Simulation summary

At the PET-MAD-S 1.6 (machine-learned potential) level, triclinic KScIn₂I₅Cl in P1, triclinic shows an average volume per atom of 42.2 A^3/atom.
At the EAM (force field) level, PtFe3 in R-3m shows an average volume per atom of 12.2 A^3/atom. In the lab, PtFe3 (Pm-3m) shows a volume of 14.49 Å³/atom (diffraction).